DFT results

We ran rev-vdW-DF2 on AlB3N4 [P-6m2] (at 6 GPa) and found that its volume is 9 Å³/atom.
When RhBi2 [P21/c] is calculated with GGA-PBEsol, the volume is 24 Å³/atom. In the lab, it shows a volume of 24.14 Å³/atom (diffraction).
We ran WC on P4TlY3Zn [P-43m] and found that its volume is 29 Å³/atom.
We ran revPBE+D3(BJ) on BBrN2Sr2 [R-3m] (-1% biaxial strain in the (0001) plane) and found that its volume is 21 Å³/atom.
We ran GGA-PBE on B2 PdCu [Pm-3m] and found that its volume is 14 Å³/atom. Experimentally, it has a volume of 13.34 Å³/atom (diffraction).
When Cd [Fm-3m] is calculated with PBE+D3(BJ), the volume is 21 Å³/atom. Experiment gives Cd (P63/mmc) a volume of 21.59 Å³/atom (diffraction).
We ran SevenNet-l3i5 (machine-learned potential) on O6PbSnTi2 [P4/mmm] (at 12 GPa) and found that its volume is 12 Å³/atom.
We ran r²SCAN on half-Heusler FeNbSb and found that its volume is 17 Å³/atom.
We ran GGA-PBEsol on BiRuO3 [P4mm] and found that its volume is 13 Å³/atom.
We ran GGA-PBE on hawleyite (CdS) (-1% biaxial strain in the (110) plane) and found that its volume is 26 Å³/atom. Measurements on unstrained CdS (F-43m) find a volume of 24.81 Å³/atom (diffraction).
When Al4Te2SeS [P3m1] is calculated with DFT-LDA, the volume is 26 Å³/atom.
When GaN2Sc [P4/mmm] is calculated with GGA-PBEsol, the volume is 11 Å³/atom.
When Ca3La3Sn2 [Pmmm] is calculated with GGA-PBE, the volume is 33 Å³/atom.
When GaIn2N6Sc3 [C2/m] is calculated with DFT-LDA, the volume is 11 Å³/atom.
We ran DFT-LDA on CoGe4Ni [R-3m] (+1% uniaxial strain along [0001]) and found that its volume is 14 Å³/atom.
When S2W [P21/c] is calculated with AM05, the volume is 17 Å³/atom. Experiment gives S2W (R3m) a volume of 17.74 Å³/atom (diffraction).